Simulation summary

Hg2MgS3 [No. 156] / LDA / second-order elastic constant C33 90.09 GPa / second-order elastic constant C44 13.40 GPa / VRH Poisson's ratio 0.389 / aggregate compressional wave velocity V_P 3.749 km s⁻¹ / transverse elastic wave velocity in the polycrystal 1.601 km s⁻¹ / Debye temperature from elastic constants 186.2 K
Zn2C [Fm-3m] / PBEsol / K_0 151 GPa
IrO4Rh [No. 65], at 4 GPa / PBEsol / cell parameter a 6.263 Å / unit cell dimension b 6.311 Å / lattice parameter c 3.110 Å / crystal density 9.704 g/cm³ / average distance from each atom to its closest neighbor 1.934 Å / smallest first-neighbour distance of iridium 1.915 Å
sinoite (disilicon dinitride oxide), -3% biaxial strain in the (001) plane / GW (G0W0 from PBE) / computed E_g (direct) 7.649 eV
Ag2Cu3InSn2 [Pm], -1% biaxial strain in the (100) plane / PET-OMAD-S (machine-learned potential) / cell volume per atom 17.4 Å³ per atom
AsO8TaY2 [No. 8], -2% biaxial strain in the (100) plane / PBE / cell parameter a 15.13 Å / unit cell dimension b 3.730 Å / lattice parameter c 5.215 Å / crystal density 6.347 g/cm³ / average distance from each atom to its closest neighbor 1.947 Å / smallest first-neighbour distance of oxygen 1.739 Å
SnSb [P6/mmm] / r2SCAN / cell volume per atom 28.1 Å³ per atom; vs experiment: SnSb (Fm-3m): volume = 28.79 Å³/atom (diffraction)
ordered PbSe0.25Te0.75 [No. 123] / MACE-MPA-0 (machine-learned potential) / cell volume per atom 34.2 Å³ per atom
NaCuSe [P4/nmm] / PBEsol (remark: without LO-TO splitting) / highest Γ-point phonon frequency 189 cm⁻¹
NaBiTi2O6 (sodium bismuth titanate) [No. 99], +1.5% biaxial strain in the (001) plane / PW91 (remark: doubtful) / electron band mass 0.86 m0
Ag3Ni3Sn2 [No. 6] / LDA (remark: doubtful: it includes the strain energy of another functional's geometry) / ΔE_f 0.00 eV/atom
willemite-II silicon nitride, -3% biaxial strain in the (110) plane / PBEsol / cell volume per atom 9.2 Å³ per atom; vs experiment: unstrained Si3N4 (P63/m): volume = 10.40 Å³/atom (295 K, diffraction)
fcc calcium [No. 225], at 8 GPa / vdW-DF-cx / cell volume per atom 30.5 Å³ per atom; vs experiment: Ca (Fm-3m) at ambient pressure: volume = 43.34 Å³/atom (diffraction)
WP [P-6m2], -1.5% biaxial strain in the (0001) plane / PET-OMat-S (machine-learned potential) / E_strain 8.331 meV per atom / mean biaxial stress (tension positive) -5.974 GPa
AlAsInSb [No. 25] / WC (remark: without LO-TO splitting) / highest Γ-point phonon frequency 325 cm⁻¹
RuIr2Si6 [I4/mmm], on the lattice of RuCo2Si6 / PBEsol / average distance from each atom to its closest neighbor 2.344 Å / average Ir-site bond length (8 nearest neighbors) 2.359 Å
ErH6KZn [No. 156] / MACE-MPA-0 (machine-learned potential) (remark: not the ground state) / cell volume per atom 10.1 Å³ per atom
8H-zinc sulfide [No. 186] / HSE06@PBE / computed E_g (direct) 3.342 eV; vs experiment: band gap = 3.83 eV (8H)
S6Sn2W [No. 164] / LDA (VWN) / density of electronic states g(E) within roughly 0.2 eV on either side of the Fermi level 0.181 states/eV per atom
AsBr2CsSn2 [No. 187] / PBEsol / crystal density 5.186 g/cm³ / average distance from each atom to its closest neighbor 3.138 Å / cell parameter a 4.223 Å / lattice parameter c 12.54 Å / average Cs-site bond length (6 nearest neighbors) 3.456 Å
BiS4V [No. 187], spins alternating (0001) planes / PBE+D3(BJ) / crystal density 5.345 g/cm³ / average distance from each atom to its closest neighbor 2.569 Å
O4Sn3Zn [No. 99] / LDA / reciprocal of the direction-averaged inverse hole effective mass 0.906 m0
ordered Si0.5Ge0.5 [No. 166], +2% uniaxial strain along [11-20] / PET-OMat-S (machine-learned potential) / lowest optical-branch frequency at the BZ center (negative for an imaginary mode) 76.33 cm⁻¹
HfO6Pb2Sn [No. 123] / RPBE / electron band mass 0.34 m0
Cs2S3 (dicesium trisulfide) [No. 36], +1% biaxial strain in the (010) plane / PBEsol / E_strain 0.130 meV per atom / mean biaxial stress (tension positive) 0.153 GPa
As2OSr4 [No. 139], +1.5% uniaxial strain along [110] / PBEsol / lowest optical-branch frequency at the BZ center (negative for an imaginary mode) 45.11 cm⁻¹
CoF7HfRb [No. 63] / PBE+U / cell volume per atom 14.8 Å³ per atom
SrFBr [P4/nmm], on the lattice of SrFCl / WC / reciprocal of the direction-averaged inverse hole effective mass 0.965 m0
C2SiV [No. 156] / PET-MAD-S 1.6 (machine-learned potential) / VRH shear modulus G 115.2 GPa / Hill-averaged Young's modulus 292.9 GPa / second-order elastic constant C11 385.1 GPa / second-order elastic constant C12 118.3 GPa / second-order elastic constant C13 126.4 GPa / second-order elastic constant C33 408.5 GPa
GaInSe3 [No. 155], on the lattice of InGaS3 / MACE-MPA-0 (machine-learned potential) / second-order elastic constant C44 7.97 GPa / VRH Poisson's ratio 0.451 / aggregate compressional wave velocity V_P 4.727 km s⁻¹ / transverse elastic wave velocity in the polycrystal 1.415 km s⁻¹ / Debye temperature from elastic constants 174.9 K
GeI6K2Sn [No. 6] / BLYP / computed VBM–CBM gap 2.03 eV
Al7As4P3 [No. 5], +2% biaxial strain in the (001) plane / PBE / cell parameter a 12.84 Å / unit cell dimension b 5.746 Å / lattice parameter c 8.765 Å / crystal density 3.013 g/cm³ / average distance from each atom to its closest neighbor 2.432 Å / smallest first-neighbour distance of arsenic 2.483 Å